Computed values

## GaGeCN [R3m]
DFT (r2SCAN) results
volume: 11.7 Å³ per atom

## Zr(TeO3)2 [P21/c]
r2SCAN+rVV10 results
volume: 16.7 Å³ per atom

## CsK₂P [P6₃mc]
r2SCAN+rVV10 results
volume: 37.6 Å³ per atom

## Gd₂CoIrB₄ [P2₁/m]
r2SCAN+rVV10 results
volume: 12.2 Å³ per atom

## Ta₂W₃Ge₂Si₈ [C2]
r2SCAN+rVV10 results
volume: 14.0 Å³ per atom

## Na₂Zn₉Al₈ [R3̄m]
DFT (r2SCAN) results
volume: 16.6 Å³ per atom

## Sc₃ZrN₃ [Cm]
DFT-PBEsol results
volume: 13.1 Å³ per atom

## Ca₂ZnSb₂O₈ [C2/m]
r2SCAN+rVV10 results
volume: 13.2 Å³ per atom

## cubic perovskite PbHfO₃
r2SCANh results
volume: 14.0 Å³ per atom
measured: PbHfO3 (Pbam): volume 13.97 Å³/atom (diffraction)

## Ca2AlVO6 [P21/c]
r2SCAN+rVV10 results
volume: 10.2 Å³ per atom

## Th₅Sn₃B [P6₃/mcm]
DFT-PBEsol results
volume: 27.1 Å³ per atom

## LiNbO3-type ZnTiO₃ [R3c]
DFT (r2SCAN) results
volume: 10.3 Å³ per atom

## RaIn₄S₇ [Pc]
DFT (r2SCAN) results
volume: 28.1 Å³ per atom

## Cs₃Ta₃O₆(BO₃)₂ [P31m]
DFT (r2SCAN) results
volume: 14.0 Å³ per atom

## Hf4S [P2/c]
DFT (r2SCAN) results
volume: 21.1 Å³ per atom

## SrZnTaN₃ [Cc]
hybrid DFT (HSE06) results
volume: 15.4 Å³ per atom

## YCu3O6 [C2/c]
r2SCAN+U results
volume: 12.9 Å³ per atom

## Zr3RuOs2 [P-3m1]
DFT (r2SCAN) results
volume: 17.5 Å³ per atom

## Sc3Sb2S [P-3m1]
DFT (r2SCAN) results
volume: 22.7 Å³ per atom

## RbTlNb₂Mo₂O₁₂ [R3m]
DFT (r2SCAN) results
volume: 14.1 Å³ per atom

## Ge3Te4 [P-3m1], no spin
r2SCAN+rVV10 results
volume: 27.7 Å³ per atom

## CuBO₂ [I4̄2d]
hybrid DFT (HSE06) results
volume: 8.0 Å³ per atom

## ErHPo [P6̄m2]
DFT (r2SCAN) results
volume: 20.1 Å³ per atom

## CuGaCOCl₄ [P1̄]
r2SCAN+D4 results
volume: 23.2 Å³ per atom
measured: volume 24.42 Å³/atom (288 K, diffraction)